First-principles data

| crystal | symmetry | case | functional | result | experiment |
|---|---|---|---|---|---|
| CaPd4In2 | - | (100) film, about 12 Å thick (on the ordered crystal's own axes) | DFT-PBEsol | density of states within about 0.2 eV of the Fermi level 0.424 states/eV per atom | - |
| Y4ZnAl | P4/mmm, no. 123 | - | DFT (LDA) | density of states within about 0.2 eV of the Fermi level 1.156 states/eV per atom | - |
| GdBi2O4Cl | P4/mmm, no. 123 | - | DFT (r2SCAN) | computed widest gap near the Fermi level 1.422 eV; computed gap between filled and empty levels 1.422 eV | band gap = 2.34 eV (powder, diffuse reflectance) |
| MgLa2VO6 | R-3, no. 148 | - | DFT (r2SCAN) | volume 11.9 Å³ per atom | - |